Calculated properties

HSE12 run on RhSn2 (space group Cmce, no. 64), -1% (010) biaxial strain finished: computed band gap = 0.00 eV; vs expt.: unstrained RhSn2 (C16, I4/mcm): band gap 0 eV (a metal, no gap)
DFT (r2SCAN) run on LiVPtHg (space group F-43m) finished: computed band gap = 0.60 eV
HISS run on RhCo3Ni2Ga6 (space group I4/mmm), on the lattice of RhCo3Ni2Al6 finished: computed band gap = 0.00 eV
hybrid DFT (HSE06) run on TlYbS2 (space group P63/mmc, no. 194), lattice fixed to that of CsYbS2 (remark: doubtful: two programs disagree under PBEsol; 4f levels left out) finished: computed band gap = 1.75 eV
HSE06+D3(BJ) run on Lu2SeO5 (space group Aem2, no. 39), lattice fixed to that of Bi2SeO5 finished: computed band gap = 5.59 eV
hybrid DFT (HSE06) run on Cu3Co2PtNi2 (space group Fmmm, no. 69) (remark: doubtful: it relaxed to a cell whose proportions differ from the given one's by over 8%) finished: computed band gap = 0.00 eV
HISS run on Co (space group Fm-3m), -3% uniaxial strain along [001] finished: computed band gap = 0.00 eV; vs expt.: unstrained Co (A1, Fm-3m): band gap 0 eV (metallic, no gap)
hybrid DFT (HSE06) run on TiCu4 (space group I4/m, no. 87) finished: computed band gap = 0.00 eV
hybrid DFT (HSE06) run on Zn6Hg2S6TeSe (space group Imm2), +0.8% biaxial strain in the (001) plane finished: computed band gap = 1.64 eV
B1WC run on Li2MgSiS4 (space group I-4, no. 82), +2% (001) biaxial strain finished: computed band gap = 4.42 eV
r2SCAN+rVV10 run on YZrN2 (space group P4/mmm, no. 123) finished: computed band gap = 0.00 eV
HSE06+D3(BJ) run on C2HCl5 (space group Pnma), +0.8% uniaxial strain along [001] finished: computed band gap = 6.07 eV
PBEsol+U run on Li2ZnSiSe2Te2 (space group C2, no. 5) finished: computed band gap = 1.37 eV
BEEF-vdW run on Sr2MnReO6 (space group Fm-3m, no. 225), P = 8 GPa (remark: doubtful) finished: computed band gap = 0.00 eV
vdW-DF3-opt1 run on ZnGa2O4 spinel, +1.6% [001] uniaxial strain finished: computed band gap = 2.38 eV
r2SCANh run on Y3LuS4Te2 (space group P1, no. 1), ordered C2 structure finished: computed band gap = 2.70 eV
r2SCAN+SOC run on Sr5Ag (space group P4/mmm, no. 123), +2% (100) biaxial strain finished: computed band gap = 0.00 eV
hybrid DFT (HSE06) run on Sc5TiRu8In2 (space group P2/m, no. 10) finished: computed band gap = 0.00 eV
hybrid DFT (HSE06) run on Mg2CdZnS4 (space group P3m1, no. 156), +2.4% (0001) biaxial strain finished: computed band gap = 3.04 eV
hybrid DFT (HSE06) run on orthorhombic SrCuO2 (remark: doubtful) finished: computed band gap = 0.40 eV; vs expt.: optical gap 1.42 eV (roughly, for light polarised along the Cu–O chains, at 300 K, by optical absorption and photoreflectance, on a single crystal)
hybrid DFT (HSE06) run on Rb2CsNbO4 (space group I-42m, no. 121), +4.5% [001]/[100] shear strain finished: computed band gap = 4.98 eV
OFR2 run on AuAgPd2In (space group R3m, no. 160) finished: computed band gap = 0.00 eV
hybrid DFT (HSE06) run on LaTlS2 (space group Imma, no. 74) finished: computed band gap = 0.61 eV
DFT (PBEsol) run on Cd2CuHgTe4 (space group Pmm2, no. 25) finished: computed band gap = 0.00 eV
rVV10 run on C14H4S12 (space group P-1, no. 2) finished: computed band gap = 0.97 eV
B3PW91 run on MgNbVO6 (space group Cm, no. 8) finished: computed band gap = 4.44 eV
SCAN+rVV10 run on Ga3PAsSb (space group P3m1, no. 156), +2% [0001] uniaxial strain finished: computed band gap = 0.00 eV
hybrid DFT (HSE06) run on BaCaMn4Sb4 (space group Pm, no. 6) finished: computed band gap = 0.00 eV
DFT (r2SCAN) run on Cu6SnMoS8 (space group F-43m, no. 216) finished: computed band gap = 0.83 eV
HISS run on Eu2H3Cl (space group P-3m1, no. 164), +1.6% (0001) biaxial strain finished: computed band gap = 1.92 eV
evGW0@r2SCAN run on K2LiMnH6 (space group P-3m1) (remark: doubtful) finished: computed band gap = 2.92 eV
hybrid DFT (HSE06) run on TaW4Cr4 (space group I4/mmm, no. 139), -1% (001) biaxial strain finished: computed band gap = 0.00 eV